DFT results

[DFT (LDA)] Ge5SnSe4Te2 [Pmm2]: density of states within about 0.4 eV of the Fermi level = 0.320 states/eV per atom
[DFT (LDA)] BaCrF6 [R-3m], spins alternating (10-11) planes: largest spin moment on one atom = 1.819 μB
[PET-MAD-S 1.6 (machine-learned potential)] MgSn2Sb2 [Cmc21]: shear modulus (Hill average) = 13.37 GPa, Young's modulus (Hill average) = 35.50 GPa, Poisson's ratio (Hill average) = 0.328, longitudinal speed of sound in a polycrystal = 3.002 km/s, transverse speed of sound in a polycrystal = 1.518 km/s, elastic Debye temperature = 165.0 K
[DFT (LDA)] Hf5Ir [C2/m]: volume = 19.0 Å³ per atom
[r2SCAN+D3(BJ)] Zr2VS4Se2 [P3m1], at 6 GPa: density of states within about 0.2 eV of the Fermi level = 0.275 states/eV per atom, spin polarisation near the Fermi level = 3.09 %, largest spin moment on one atom = 1.130 μB
[r2SCAN+D3(BJ)] Cu2RhBr6 [R-3]: density of states within about 0.2 eV of the Fermi level = 0.781 states/eV per atom, spin polarisation near the Fermi level = -99.03 %, largest spin moment on one atom = 0.300 μB
[DFT-PBEsol] SrTiO3 [R3m]: formation energy = -3.28 eV per atom [expt.: SrTiO3 (perovskite, Pm-3m): formation enthalpy -1653 kJ/mol, or -3.427 eV/atom (galvanic cell measurements)]
[MACE-MPA-0 (machine-learned potential)] CaMn2NP [Cmcm]: formation energy = -0.86 eV per atom